Computed values

CuPt-ordered GaAlAs₂, +1.5% [0001] uniaxial strain, lateral dimensions fixed by r²SCAN → theoretical minimum direct band gap 1.247 eV
Ba₂InSbO₆ [R3̄, No. 148], using the Ba₂BiSbO₆ cell parameters by HSE06@PBE → theoretical minimum direct band gap 1.208 eV
Hf3Ti3N4O6 [Cm], +2.4% biaxial strain in the (001) plane, other dimensions held by PBEsol → theoretical minimum direct band gap 2.043 eV
delafossite CuAlO₂ [R3̄m, No. 166] by PBEsol → theoretical minimum direct band gap 2.562 eV
Pb₂ZrTiO₆ [P4/mmm, No. 123] by LDA → theoretical minimum direct band gap 2.152 eV
SnSi₆C₇ [R3m, No. 160], uniaxial [0001] strain of -0.75% by PBEsol+D3 → theoretical minimum direct band gap 2.107 eV
MgZnO₂ [P3m1, No. 156] by HSE06@PBE → theoretical minimum direct band gap 3.703 eV [experimental value: MgZnO2 (alloy, P63mc): band gap 4.5 eV (film)]
Na₂TaNbSe₆ [R3, No. 146] by PBE → theoretical minimum direct band gap 0.783 eV
ZrI₄ [P4̄3m, No. 215] by LDA → theoretical minimum direct band gap 2.516 eV
Mg6S4SeTe [P3m1] by PBE0+D3(BJ) → theoretical minimum direct band gap 2.770 eV
antifluorite Rb2S [Fm-3m] by HSE06@PBE → theoretical minimum direct band gap 3.248 eV
Bi₂TaNbO₈ [Pm, No. 6], uniaxial [100] strain of +1.5% by PBE0@PBE → theoretical minimum direct band gap 4.801 eV